{"formula": "tetragonal Ni1 Pd1 Sn1", "sg": "P4₂/mmc, tetragonal", "case": "on the lattice of CuNiSn", "xc": "AM05", "computed band gap [eV]": 0.00}
{"formula": "tetragonal ordered Sr₀.₅Ca₀.₅RuGe", "sg": "P4mm, tetragonal", "xc": "HSE06 hybrid DFT", "computed band gap [eV]": 0.00}
{"formula": "orthorhombic Ge3 Pd3 Ti2 V1", "sg": "Amm2, orthorhombic", "xc": "HSE06 hybrid DFT", "remark": "not the ground state; doubtful", "computed band gap [eV]": 0.00}
{"formula": "cubic Laves phase TiCr₂", "xc": "HISS", "computed band gap [eV]": 0.00}
{"formula": "tetragonal Cd1 K2 O4 Ti1", "sg": "I4̄, tetragonal", "xc": "QSGW", "computed band gap [eV]": 6.18}
{"formula": "Ag2FeVS4", "sg": "Amm2", "xc": "DFT (PBEsol)", "remark": "not the ground state", "computed band gap [eV]": 0.00}
{"formula": "orthorhombic ordered Mg₀.₅Cd₀.₅Se₀.₅S₀.₅", "sg": "Pmm2, orthorhombic", "xc": "HSE06 hybrid DFT", "computed band gap [eV]": 1.65}
{"formula": "Ba2CuAu", "sg": "P63/mmc", "case": "+0.75% uniaxial strain along [1-100]", "xc": "r2SCAN meta-GGA", "computed band gap [eV]": 0.00}
{"formula": "orthorhombic Pb3 Pt4 Si1 Ti4", "sg": "Amm2, orthorhombic", "xc": "TASK", "computed band gap [eV]": 0.71}
{"formula": "HfCrSi2C4", "sg": "P3m1", "case": "on the lattice of HfMoSi2C4", "xc": "HSE06 hybrid DFT", "computed band gap [eV]": 0.20}
{"formula": "Sr2Al3Ge", "sg": "R-3m", "case": "on the lattice of Sr2Al3Sn", "xc": "HSE06 hybrid DFT", "computed band gap [eV]": 0.00}
{"formula": "monoclinic K2 Li2 Se4 Ti1", "sg": "C2/m, monoclinic", "xc": "r2SCAN meta-GGA", "computed band gap [eV]": 0.47}
{"formula": "LaRu2GeP", "sg": "I4mm", "case": "+2% biaxial strain in the (001) plane, other dimensions held", "xc": "vdW-DF-C09", "computed band gap [eV]": 0.00}
{"formula": "orthorhombic ordered Sc₂In₀.₅Ga₀.₅", "sg": "Amm2, orthorhombic", "xc": "HSE06 hybrid DFT", "computed band gap [eV]": 0.00}
{"formula": "triclinic Bi4 Mg1 O8", "sg": "P1̄, triclinic", "case": "+1% biaxial strain in the (001) plane", "xc": "GW (G₀W₀@HSE06)", "computed band gap [eV]": 2.47}
{"formula": "InAl3P3As", "sg": "Pmm2", "xc": "r²SCAN0", "computed band gap [eV]": 2.91}
{"formula": "SrPdAuAg", "sg": "I-4m2", "xc": "WC", "computed band gap [eV]": 0.00}
{"formula": "monoclinic F8 In1 Pt2", "sg": "C2/m, monoclinic", "case": "+3% biaxial strain in the (010) plane, other dimensions held", "xc": "DFT (PBEsol)", "computed band gap [eV]": 0.00}
{"formula": "orthorhombic Ba2 O3 Zn1", "sg": "Immm, orthorhombic", "xc": "HSE06 hybrid DFT", "computed band gap [eV]": 2.17}
{"formula": "InGaSSe", "sg": "P63mc", "xc": "HSE06+D3", "computed band gap [eV]": 1.65}
{"formula": "MgLa2", "sg": "Cmcm", "case": "-1% biaxial strain in the (001) plane", "xc": "DFT (PBEsol)", "computed band gap [eV]": 0.00}
{"formula": "monoclinic C1 K2 N2", "sg": "C2/m, monoclinic", "xc": "DFT-LDA", "computed band gap [eV]": 3.02}
{"formula": "ScGa2AlN4", "sg": "P-4m2", "case": "-3% biaxial strain in the (110) plane, other dimensions held", "xc": "DFT-LDA", "computed band gap [eV]": 2.57}
{"formula": "orthorhombic In1 Si1 Te4 Tl1 Zn1", "sg": "I222, orthorhombic", "case": "+1.5% uniaxial strain along [100]", "xc": "r2SCAN meta-GGA", "computed band gap [eV]": 0.49}
{"formula": "tetragonal ordered Rb₀.₂₅K₀.₇₅NaS", "sg": "I4mm, tetragonal", "xc": "HSE06 hybrid DFT", "computed band gap [eV]": 3.49}
{"formula": "LaIrP", "sg": "P63/mmc", "xc": "HSE06 hybrid DFT", "computed band gap [eV]": 0.00, "measured": "LaIrP (I41md): band gap = 0 eV (a metal, no gap)"}
{"formula": "chalcopyrite AgAlS₂", "sg": "I4̄2d, tetragonal", "case": "-1.2% biaxial strain in the (001) plane", "xc": "DD-PBE0", "computed band gap [eV]": 3.24, "measured": "unstrained AgAlS2 (I-42d): band gap = 3.13 eV (single crystal, room-temperature gap)"}
{"formula": "trigonal Ge1 In1 Te3", "sg": "P3̄1m, trigonal", "xc": "DD-r²SCANH", "computed band gap [eV]": 0.82}
{"formula": "beta-Nb₂C", "sg": "P3̄1m, trigonal", "xc": "r2SCAN meta-GGA", "computed band gap [eV]": 0.00, "measured": "NbC0.5 (alloy, orthorhombic): band gap = 0 eV (a metal, no gap)"}
{"formula": "monoclinic Al1 Au1 La1", "sg": "C2/m, monoclinic", "xc": "HSE06 hybrid DFT", "computed band gap [eV]": 0.00}
{"formula": "monoclinic Cd1 Mg2 Te3", "sg": "Cc, monoclinic", "xc": "evGW0@r²SCAN", "computed band gap [eV]": 3.22}
{"formula": "trigonal Br6 Cs1 In1 Zn1", "sg": "P312, trigonal", "xc": "HSE06 hybrid DFT", "computed band gap [eV]": 3.96}